Simulation summary

ordered Mg$_{0.5}$Cd$_{0.5}$Al$_{2}$O$_{4}$ [F$\bar{4}$3m, cubic] by PBEsol => formation energy -2.80 eV per atom
vacancy-ordered double perovskite WRb$_{2}$Cl$_{6}$ by r2SCAN => density of states within about 0.2 eV of the Fermi level 1.253 states/eV per atom, shear modulus (Hill average) 7.82 GPa, Young's modulus (Hill average) 20.09 GPa, elastic constant C11 22.43 GPa, elastic constant C12 11.99 GPa, elastic constant C44 10.27 GPa
Ru [Im$\bar{3}$m, cubic] by PBE => volume 14.3 Å³ per atom [experimental value: Ru (P63/mmc): volume = 13.57 Å³/atom (diffraction)]
Ni$_{2}$PtFe [Cmmm, orthorhombic] by MACE-MPA-0 (machine-learned potential) => bulk modulus 208 GPa
GeTaCSn [P3m1] by rev-vdW-DF2 => volume 19.5 Å³ per atom
rock-salt LaAs by PBEsol => volume 28.5 Å³ per atom [experimental value: volume = 29.09 Å³/atom (diffraction)]
Pt$_{2}$FeMn [I$\bar{4}$m2, tetragonal] by r2SCAN+rVV10 => density of states within about 0.2 eV of the Fermi level 0.462 states/eV per atom, mean Fermi velocity 4.657 10⁵ m/s, spin polarisation near the Fermi level 39.25 %, largest spin moment on one atom 3.926 μB
ReW$_{2}$S$_{5}$Se, atomically thin sheet by PW91 => net magnetic moment 0.05 μB per atom
ordered Mg$_{0.5}$Cd$_{0.25}$Zn$_{0.25}$Se [C2/m, monoclinic] by revPBE (remark: doubtful) => hole mass (harmonic mean over directions) 0.824 m_e
SiO2 [I-4], -1.5% biaxial strain in the (110) plane by PET-OMAD-S (machine-learned potential) => volume 15.8 Å³ per atom [experimental value: unstrained SiO2 (P3121): volume = 12.58 Å³/atom (diffraction)]
ZrSrO$_{3}$ [Imma, orthorhombic] by LDA => calculated smallest direct gap 3.632 eV
SnGeS2 [Pmn21] by r2SCAN (remark: doubtful: it includes the strain energy of another functional's geometry) => formation energy -0.37 eV per atom
Zn$_{2}$NBr, atomically thin sheet, biaxial in-plane strain ε = -1% by PBE => lowest optical phonon at the zone centre (negative if imaginary) 65.99 cm⁻¹
HfSiCSn [P3m1, trigonal] by MACE-MPA-0 (machine-learned potential) => volume 18.3 Å³ per atom
Zn$_{3}$Mg$_{4}$O$_{7}$ [Cm, monoclinic] by rigid-ion Morse (force field) => bulk modulus 177 GPa
In3GaTeSe3 [Cm] by PET-MAD-S 1.6+D3(BJ) (machine-learned potential) => volume 29.7 Å³ per atom
CoGe [Pm-3m] by r2SCAN => formation energy 0.08 eV per atom
ordered PtPdGe$_{0.5}$Si$_{0.5}$ [Cm, monoclinic], ε = +2.4% along [010], all other strain components zero by r2SCAN => density of states within about 0.4 eV of the Fermi level 0.347 states/eV per atom, energy relative to the unstrained cell 6.845 meV/atom, uniaxial stress, positive in tension 5.406 GPa
ZnCuSc$_{2}$Si$_{4}$ [P$\bar{4}$m2, tetragonal] by PET-OMAD-S (machine-learned potential) => bulk modulus 96 GPa
ordered Sr$_{0.5}$Ba$_{0.5}$Hf$_{0.5}$Ti$_{0.5}$O$_{3}$ [P4/mmm, tetragonal] by LDA (remark: doubtful: it includes the strain energy of another functional's geometry) => formation energy -3.58 eV per atom
ordered Co$_{2}$Hf$_{0.5}$Zr$_{0.5}$Si$_{2}$ [Cmmm, orthorhombic], at 5 GPa by PET-OMat-S (machine-learned potential) => volume 13.1 Å³ per atom
AlIn$_{5}$N$_{6}$ [Cm, monoclinic] by PET-OMAD-S (machine-learned potential) => volume 14.6 Å³ per atom
MoTiSi$_{4}$ [F222, orthorhombic] by rSCAN => density of states within about 0.2 eV of the Fermi level 0.317 states/eV per atom
GaLiC [F$\bar{4}$3m, cubic] by PET-OMAD-S (machine-learned potential) (remark: without LO-TO splitting) => highest zone-center phonon frequency 535 cm⁻¹